Computed values

- K2LaTlI6 (space group R3): PET-OMAD-S (machine-learned potential) shear modulus (Hill average) 2.77 GPa, Young's modulus (Hill average) 7.70 GPa, elastic constant C11 16.98 GPa, elastic constant C12 11.19 GPa, elastic constant C13 9.93 GPa, elastic constant C33 11.74 GPa
- CaSnSe2 (space group P4/mmm): PBEsol shear modulus (Hill average) 28.89 GPa, Young's modulus (Hill average) 73.52 GPa, highest zone-centre vibration of the computed cell 183.8 cm⁻¹, Poisson's ratio (Hill average) 0.272, longitudinal speed of sound in a polycrystal 4.272 km/s, transverse speed of sound in a polycrystal 2.389 km/s
- GeZrSnO6 (space group Cm): SevenNet-0+D3(BJ) (machine-learned potential) shear modulus (Hill average) 48.83 GPa, Young's modulus (Hill average) 131.3 GPa, highest zone-centre vibration of the computed cell 742.9 cm⁻¹, Poisson's ratio (Hill average) 0.344, longitudinal speed of sound in a polycrystal 6.038 km/s, transverse speed of sound in a polycrystal 2.941 km/s
- Cu4ZnSn (space group F-43m): PET-MAD-S 1.6 (machine-learned potential) shear modulus (Hill average) 42.33 GPa, Young's modulus (Hill average) 113.2 GPa, elastic constant C11 162.2 GPa, elastic constant C12 93.17 GPa, elastic constant C44 48.51 GPa, Poisson's ratio (Hill average) 0.338
- FeNi5 (space group P4/mmm): MACE-MPA-0 (machine-learned potential) shear modulus (Hill average) 91.10 GPa, Young's modulus (Hill average) 237.5 GPa, elastic constant C11 348.1 GPa, elastic constant C12 87.77 GPa, elastic constant C13 166.3 GPa, elastic constant C33 277.8 GPa
- AlY2Sc (space group P4/mmm): PET-MAD-S 1.6 (machine-learned potential) (remark: doubtful: it relaxed to a cell whose proportions differ from the given one's by over 8%) shear modulus (Hill average) 35.94 GPa, Young's modulus (Hill average) 87.30 GPa, elastic constant C11 90.13 GPa, elastic constant C12 28.79 GPa, elastic constant C13 36.47 GPa, elastic constant C33 75.32 GPa
- BiAlSe3 (space group R3m): PET-OMAD-S+D3(BJ) (machine-learned potential) shear modulus (Hill average) 25.75 GPa, Young's modulus (Hill average) 66.32 GPa, elastic constant C11 94.62 GPa, elastic constant C12 40.00 GPa, elastic constant C13 31.58 GPa, elastic constant C33 76.84 GPa
- cubic LiZnSb: PBEsol shear modulus (Hill average) 28.97 GPa, Young's modulus (Hill average) 72.20 GPa, elastic constant C11 76.86 GPa, elastic constant C12 32.60 GPa, elastic constant C44 34.70 GPa
- Mg3Zn4O7 (space group R3m): rigid-ion Morse (force field) shear modulus (Hill average) 34.30 GPa, Young's modulus (Hill average) 94.99 GPa, elastic constant C11 206.1 GPa, elastic constant C12 112.0 GPa, elastic constant C13 94.73 GPa, elastic constant C33 223.0 GPa
- Ba2SrMg2Bi4 (space group C2/m): PBEsol shear modulus (Hill average) 16.91 GPa, Young's modulus (Hill average) 42.76 GPa, Poisson's ratio (Hill average) 0.265, longitudinal speed of sound in a polycrystal 2.810 km/s, transverse speed of sound in a polycrystal 1.590 km/s, elastic Debye temperature 161.9 K
- Sc2MgSi2 (space group P4/mbm): MACE-MPA-0 (machine-learned potential) shear modulus (Hill average) 68.23 GPa, Young's modulus (Hill average) 164.2 GPa, elastic constant C11 172.3 GPa, elastic constant C12 51.90 GPa, elastic constant C13 56.69 GPa, elastic constant C33 155.5 GPa
- CsRbCd2Sb2 (space group P4mm): PET-MAD-S 1.6 (machine-learned potential) shear modulus (Hill average) 11.35 GPa, Young's modulus (Hill average) 28.44 GPa, elastic constant C11 41.31 GPa, elastic constant C12 8.18 GPa, elastic constant C13 11.76 GPa, elastic constant C33 28.11 GPa
- GaAlNP (space group Pmn2_1): MACE-MPA-0 (machine-learned potential) shear modulus (Hill average) 43.09 GPa, Young's modulus (Hill average) 110.9 GPa, Poisson's ratio (Hill average) 0.287, Vickers hardness (empirical estimate) 6.507 GPa, longitudinal speed of sound in a polycrystal 6.184 km/s, transverse speed of sound in a polycrystal 3.379 km/s
- YHfGa6 (space group P4/mmm): PBEsol shear modulus (Hill average) 41.27 GPa, Young's modulus (Hill average) 107.4 GPa, elastic constant C11 152.6 GPa, elastic constant C12 59.52 GPa, elastic constant C13 61.47 GPa, elastic constant C33 140.8 GPa
- Ga2SSe2 (space group I4_1md): PET-OMat-S (machine-learned potential) shear modulus (Hill average) 16.96 GPa, Young's modulus (Hill average) 41.92 GPa, elastic constant C11 64.13 GPa, elastic constant C12 15.03 GPa, elastic constant C13 10.33 GPa, elastic constant C33 43.49 GPa
- Cs2AsOF5 (space group I4mm): PBEsol shear modulus (Hill average) 6.28 GPa, Young's modulus (Hill average) 16.76 GPa, elastic constant C11 25.21 GPa, elastic constant C12 12.59 GPa, elastic constant C13 12.79 GPa
- Zn2PbGeP4 (space group I-4): SevenNet-l3i5+D3(BJ) (machine-learned potential) shear modulus (Hill average) 23.28 GPa, Young's modulus (Hill average) 62.57 GPa, highest zone-centre vibration of the computed cell 332.0 cm⁻¹, energy of mixing from ZnGeP2 and ZnPbP2 in the I-42d structure -5.769 meV/atom, Poisson's ratio (Hill average) 0.344, longitudinal speed of sound in a polycrystal 4.386 km/s
- Sn8PbSi (space group I-4): GFN1-xTB (tight binding) shear modulus (Hill average) 18.77 GPa, Young's modulus (Hill average) 50.91 GPa, elastic constant C11 79.51 GPa, elastic constant C12 46.41 GPa, elastic constant C13 50.51 GPa, elastic constant C33 76.12 GPa
- ordered Ba0.5Sr0.5ZnGe (space group P-3m1): MACE-MPA-0 (machine-learned potential) shear modulus (Hill average) 25.54 GPa, Young's modulus (Hill average) 64.25 GPa, elastic constant C11 92.60 GPa, elastic constant C12 29.81 GPa, elastic constant C13 29.13 GPa, elastic constant C33 51.96 GPa
- Cd3WN4 (space group I-42m): PBEsol shear modulus (Hill average) 39.25 GPa, Young's modulus (Hill average) 107.0 GPa, elastic constant C11 170.3 GPa, elastic constant C12 110.1 GPa, elastic constant C13 111.2 GPa
- CaF2 (space group Fm-3m), started as Immm: r2SCAN shear modulus (Hill average) 44.92 GPa, Young's modulus (Hill average) 115.7 GPa, elastic constant C11 171.4 GPa, elastic constant C12 50.55 GPa, elastic constant C44 36.78 GPa; vs experimental value: shear modulus = 43.1 GPa (273.1 K, Hill average of single-crystal constants), Young's modulus = 110 GPa, C11 = 164.2 GPa (298 K, adiabatic), C12 = 44.96 GPa (single crystal, 273.1 K), C44 = 33.9 GPa (293 K)
- GaTaO4 (space group C2/m): SevenNet-0+D3(BJ) (machine-learned potential) shear modulus (Hill average) 59.29 GPa, Young's modulus (Hill average) 159.6 GPa, highest zone-centre vibration of the computed cell 907.3 cm⁻¹, Poisson's ratio (Hill average) 0.346, longitudinal speed of sound in a polycrystal 6.060 km/s, transverse speed of sound in a polycrystal 2.940 km/s
- ordered Cd0.25Hg0.375Zn0.375S (space group P3m1): PET-MAD-S 1.6 (machine-learned potential) shear modulus (Hill average) 18.59 GPa, Young's modulus (Hill average) 50.69 GPa, elastic constant C11 82.76 GPa, elastic constant C12 48.67 GPa, elastic constant C13 45.94 GPa, elastic constant C33 115.3 GPa
- NaGaGe (space group P6_3/mmc): SevenNet-0+D3(BJ) (machine-learned potential) (remark: doubtful: it relaxed to a cell whose proportions differ from the given one's by over 8%) shear modulus (Hill average) 13.25 GPa, Young's modulus (Hill average) 35.24 GPa, elastic constant C11 81.29 GPa, elastic constant C12 44.97 GPa, elastic constant C13 26.29 GPa, elastic constant C33 26.26 GPa